compound & symmetry & theory & result & expt. \\
\hline
molybdenum (Mo) & Im-3m, no. 229 & DFT-r2SCAN & plasma energy 8.7 eV; root mean square Fermi speed 0.91 ×10⁶ m/s; states of both spins at Fermi level 0.54 per eV per atom; electron phonon coupling lambda 0.43; transport electron phonon coupling 0.40; phonon energy below which half of the transport coupling lies 23 meV & plasma energy 7.46 eV (Drude fit by eye to infrared optical constants), electron–phonon coupling constant 0.41 (by McMillan's formula, inverted McMillan formula from Tc and the Debye temperature) \\
B2 ScPd & - & DFT-r2SCAN & plasma energy 6.8 eV; root mean square Fermi speed 0.72 ×10⁶ m/s; states of both spins at Fermi level 0.60 per eV per atom; electron phonon coupling lambda 0.35; transport electron phonon coupling 0.45; phonon energy below which half of the transport coupling lies 8.4 meV & - \\
ordered Hf$_{0.5}$Zr$_{0.5}$C & P4/mmm, no. 123 & DFT-r2SCAN & plasma energy 3.3 eV; root mean square Fermi speed 0.67 ×10⁶ m/s; coupling weighted logarithmic mean phonon energy 40 meV; coupling weighted root mean square phonon energy 51 meV; lambda times mean square phonon energy 490 meV²; phonon energy below which half of lambda lies 56 meV & - \\
ordered CoPdAs$_{0.5}$P$_{0.5}$ & P4mm, no. 99 & DFT-r2SCAN & plasma energy 2.5 eV; root mean square Fermi speed 0.40 ×10⁶ m/s; coupling weighted logarithmic mean phonon energy 14 meV; coupling weighted root mean square phonon energy 20 meV; lambda times mean square phonon energy 62 meV²; phonon energy below which half of lambda lies 14 meV & - \\
LaPt$_{2}$Zn$_{2}$ & I4/mmm, no. 139 & PBEsol+SOC & plasma energy (a) 4.9 eV; plasma energy (c) 4.5 eV & - \\
tantalum diboride (TaB$_{2}$) & I4$_{1}$/amd, no. 141 & DFT-r2SCAN & plasma energy (a) 9.1 eV; plasma energy (c) 8.5 eV & - \\
Ba$_{2}$NiSi$_{3}$ & P-62m, no. 189 & DFT-r2SCAN & plasma energy (a) 1.4 eV; plasma energy (c) 4.3 eV & - \\
SrAuIn$_{2}$Ge & I4mm, no. 107 & PBEsol+SOC & plasma energy 4.4 eV; root mean square Fermi speed 0.86 ×10⁶ m/s; states of both spins at Fermi level 0.24 per eV per atom; electron phonon coupling lambda 0.33; transport electron phonon coupling 0.31; phonon energy below which half of the transport coupling lies 8.6 meV & - \\
Rh3Pb2Se2 & R-3m & PBEsol+SOC & plasma energy 2.8 eV; root mean square Fermi speed 0.35 ×10⁶ m/s; states of both spins at Fermi level 0.47 per eV per atom; electron phonon coupling lambda 0.52; transport electron phonon coupling 0.56; phonon energy below which half of the transport coupling lies 8.3 meV & - \\
NiCuAuZn & Pmmm, no. 47 & DFT-r2SCAN & plasma energy 5.4 eV; root mean square Fermi speed 0.79 ×10⁶ m/s; states of both spins at Fermi level 0.24 per eV per atom; electron phonon coupling lambda 0.13; transport electron phonon coupling 0.15; phonon energy below which half of the transport coupling lies 13 meV & - \\
Ti$_{2}$V$_{3}$C$_{4}$ & C2/m, no. 12 & DFT-r2SCAN & plasma energy 3.0 eV; root mean square Fermi speed 0.29 ×10⁶ m/s; coupling weighted logarithmic mean phonon energy 37 meV; coupling weighted root mean square phonon energy 49 meV; lambda times mean square phonon energy 970 meV²; phonon energy below which half of lambda lies 34 meV & - \\
YRhSi & Pnma, no. 62 & DFT-r2SCAN & plasma energy 3.0 eV; root mean square Fermi speed 0.39 ×10⁶ m/s; states of both spins at Fermi level 0.41 per eV per atom; electron phonon coupling lambda 0.39; transport electron phonon coupling 0.41; phonon energy below which half of the transport coupling lies 16 meV & - \\
SnNbS2 & P63/mmc & DFT-r2SCAN & plasma energy (a) 5.0 eV; plasma energy (c) 2.1 eV & - \\
Zr3GaN & Cmcm & DFT-r2SCAN & plasma energy 3.8 eV; root mean square Fermi speed 0.43 ×10⁶ m/s; states of both spins at Fermi level 0.52 per eV per atom; electron phonon coupling lambda 0.40; transport electron phonon coupling 0.45; phonon energy below which half of the transport coupling lies 20 meV & - \\
Sc$_{2}$InS & R-3m, no. 166 & DFT-r2SCAN & plasma energy (a) 4.1 eV; plasma energy (c) 3.1 eV & - \\
NiSi$_{2}$P$_{3}$ & Imm2, no. 44 & DFT-r2SCAN & plasma energy 2.6 eV; root mean square Fermi speed 0.47 ×10⁶ m/s; coupling weighted logarithmic mean phonon energy 19 meV; coupling weighted root mean square phonon energy 30 meV; lambda times mean square phonon energy 170 meV²; phonon energy below which half of lambda lies 15 meV & - \\
Sc$_{3}$Mg$_{4}$Al & Immm, no. 71 & DFT-r2SCAN & plasma energy 3.3 eV; root mean square Fermi speed 0.37 ×10⁶ m/s; states of both spins at Fermi level 0.68 per eV per atom; electron phonon coupling lambda 0.26; transport electron phonon coupling 0.27; phonon energy below which half of the transport coupling lies 18 meV & - \\
Y$_{2}$NiRu$_{3}$ & R-3m, no. 166 & DFT-r2SCAN & plasma energy 3.4 eV; root mean square Fermi speed 0.42 ×10⁶ m/s; states of both spins at Fermi level 0.43 per eV per atom; electron phonon coupling lambda 0.50; transport electron phonon coupling 0.40; phonon energy below which half of the transport coupling lies 15 meV & - \\
HfPdPtAu & I-4m2, no. 119 & PBEsol+SOC & plasma energy 4.6 eV; root mean square Fermi speed 0.67 ×10⁶ m/s; states of both spins at Fermi level 0.29 per eV per atom; electron phonon coupling lambda 0.16; transport electron phonon coupling 0.17; phonon energy below which half of the transport coupling lies 14 meV & - \\
Heusler Ru$_{2}$VGa & - & DFT-r2SCAN & plasma energy 2.1 eV; root mean square Fermi speed 0.42 ×10⁶ m/s; coupling weighted logarithmic mean phonon energy 22 meV; coupling weighted root mean square phonon energy 24 meV; lambda times mean square phonon energy 56 meV²; phonon energy below which half of lambda lies 23 meV & - \\
MgNiSi2 & P21/m & DFT-r2SCAN & plasma energy 5.4 eV; root mean square Fermi speed 0.77 ×10⁶ m/s; coupling weighted logarithmic mean phonon energy 22 meV; coupling weighted root mean square phonon energy 29 meV; lambda times mean square phonon energy 290 meV²; phonon energy below which half of lambda lies 22 meV & - \\
CuAl2-type Ta$_{2}$Ni & - & DFT-r2SCAN & plasma energy (a) 3.8 eV; plasma energy (c) 4.4 eV & - \\
TiAl3-type Pd3In & I4/mmm & DFT-r2SCAN & plasma energy 5.9 eV; root mean square Fermi speed 0.79 ×10⁶ m/s; states of both spins at Fermi level 0.34 per eV per atom; electron phonon coupling lambda 0.13; transport electron phonon coupling 0.14; phonon energy below which half of the transport coupling lies 14 meV & - \\
ordered Zr$_{0.5}$Ti$_{0.5}$Sb$_{0.5}$P$_{0.5}$ & P6$_{3}$mc, no. 186 & DFT-r2SCAN & plasma energy (a) 2.4 eV; plasma energy (c) 2.1 eV & - \\